DFT results

SnZnO2 (P4mm) | HSE06@PBE | calculated band gap: 2.2 eV
AlBP2 (P-6m2) | PBE+D3+SOC | calculated band gap: 0.0 eV
In3Al3N5P (P3m1) | optB88-vdW | calculated band gap: 0.0 eV
GaHF2 (P4/mmm) | DFT-PBE | calculated band gap: 1.2 eV
orthorhombic BaBr2 (Pnma), under 2 GPa pressure | HSE06@PBE | calculated band gap: 5.2 eV
ordered Sc0.5Al0.5N (P-3m1) | DFT-PBE | calculated band gap: 0.3 eV
GeTe2 (P3_221) | DFT-HSE06 (remark: doubtful: the step to a band edge, which was taken from another method's bands, may not hold here) | calculated band gap: 0.0 eV [observed: GeTe2 (phase not stated): optical gap 0.84 eV (film, annealed at 80 °C, partly crystallised, Tauc plot)]
Sn2AsF (Pmn21), at 1.5 GPa | rev-vdW-DF2 (remark: doubtful: the gap is so narrow that the bands may be crossed or inverted) | calculated band gap: 0.0 eV
Sc2GaN3 (I4/mmm) | GW (G0W0 from PBE) | calculated band gap: 1.5 eV
ZrSnSe4, 2D sheet, biaxial strain ε_∥ = +0.8% | DFT-r2SCAN | calculated band gap: 0.0 eV
CaPb2Zr3O9 (P4mm), -1.5% biaxial strain in the (001) plane, other dimensions held | DFT-HSE06 | calculated band gap: 3.7 eV
SrS (Fm-3m), in the CaS lattice | DFT-PBE | calculated band gap: 2.4 eV [observed: unstrained SrS (rock salt, Fm-3m): band gap 4.3 eV (indirect)]
NbMoN2 (P-6m2) | RPBE | calculated band gap: 0.0 eV
PbZrO3 (Amm2), -2.4% uniaxial strain along [100] | DFT-r2SCAN | calculated band gap: 3.1 eV
MoVC2 (R-3m) | DFT-PBE | calculated band gap: 0.0 eV
ordered Ga0.75Al0.25N (P3m1) | BLYP+D3 | calculated band gap: 2.5 eV [observed: Ga0.75Al0.25N (alloy, P63mc): band gap 3.95 eV (film, 106 nm, 300 K, spectroscopic ellipsometry)]
defect chalcopyrite HgGa2S4 (I-4) | GW (G0W0 from PBE) | calculated band gap: 2.6 eV [observed: band gap 2.84 eV (single crystal, photoelectric measurements)]
SnPb2SeTe2 (P3m1) | DFT-HSE06 | calculated band gap: 0.7 eV
Sc2InN3 (I4/mmm), -1.5% (001) biaxial strain | HSE03 | calculated band gap: 1.3 eV
w-AlN, +3% biaxial strain in (0001), no Poisson relaxation | DFT-r2SCAN | calculated band gap: 4.2 eV [observed: unstrained AlN (2H, P63mc): band gap 6.2 eV (300 K)]
GeSi2N4 (P2_1/m), under uniaxial strain of +1% in the [001] direction | HSE06@PBE | calculated band gap: 4.9 eV
HfCrFe2 (P4/mmm), -2.4% uniaxial strain along [001] | DFT-PBE | calculated band gap: 0.0 eV
SnPbSeTe (R3m), -3.6% axial strain along [0001] at fixed cross-section | DFT-HSE06 | calculated band gap: 0.2 eV
CdGa2SnO6 (P-3m1) | DFT-HSE06 | calculated band gap: 0.7 eV
PtNi3GeSi3 (Pm), -1.2% uniaxial strain along [010] | DFT-PBEsol | calculated band gap: 0.0 eV
L10 NiPd (P4/mmm), [100]–[001] shear strain: +3.6% | DFT-PBE | calculated band gap: 0.0 eV
ZrN (P63/mmc), started as NiAs type | DFT-PBE | calculated band gap: 0.0 eV [observed: ZrN (Fm-3m): band gap 0 eV (a metal, no gap)]
K2HF (P4/mmm), +1% (110) biaxial strain | WC | calculated band gap: 3.9 eV
Fe3Co10Pt (P3m1) | DFT-r2SCAN | calculated band gap: 0.0 eV
ordered WSe1.75Te0.25 (Pm), +1.6% (001) biaxial strain | HSE06@PBE | calculated band gap: 1.2 eV
HfZrTi2O8 (Pm), under uniaxial strain of -1% in the [001] direction | DFT-PBE | calculated band gap: 3.3 eV
Sb2B3As5 (Fmm2), under 0.5 GPa pressure | rev-vdW-DF2 | calculated band gap: 0.0 eV